compound & symmetry & system & measured & functional & remark & result \\
\hline
CdZnTe$_{2}$ & Pmm2 & - & - & PBEsol & - & lowest zone-centre optic mode frequency (negative when imaginary) 27.77 cm⁻¹ \\
NaRhGa & P4/nmm & - & - & MACE-MPA-0 (machine-learned potential) & - & arithmetic mean of the Voigt and Reuss shear moduli 15.92 GPa; Young's modulus E in the Hill approximation 41.69 GPa; C$_{11}$ 74.02 GPa; C$_{12}$ 18.73 GPa; C$_{13}$ 22.81 GPa; C$_{33}$ 54.00 GPa \\
H$_{2}$InI$_{5}$ & P1 & - & - & MACE-MPA-0+D3(BJ) (machine-learned potential) & - & volume per atom 35.2 Å^3/atom \\
Cu2In2S3Te & C2 & - & - & PBEsol & - & lowest zone-centre optic mode frequency (negative when imaginary) 64.02 cm⁻¹ \\
Si$_{3}$Ge$_{2}$Sn & I$\bar{4}$m2 & +1.2% [001] uniaxial strain & - & PBEsol on HSE06 bands + spin-orbit coupling & doubtful & 300 K electron mobility averaged over x, y and z 501.1 cm2/V·s; μ$_{e}$ along the stress axis at 300 K 129.6 cm2/V·s; mean transverse electron mobility (⊥ to the loading axis, 300 K) 686.9 cm2/V·s \\
YCu4Ag & F-43m & on the lattice of YPd4Ag & - & HISS & - & calculated bandgap 0.00 eV \\
CdBeSr$_{4}$P$_{2}$As$_{2}$ & Pm & - & - & PBEsol & - & lowest zone-centre optic mode frequency (negative when imaginary) 45.28 cm⁻¹ \\
rutile GeO2 & P42/mnm & - & highest zone-centre phonon 873 cm⁻¹ (rutile-type, 300 K, micro-Raman spectroscopy) & HSE06 & without LO-TO splitting & ω$_{max}$(Γ) 866 cm⁻¹ \\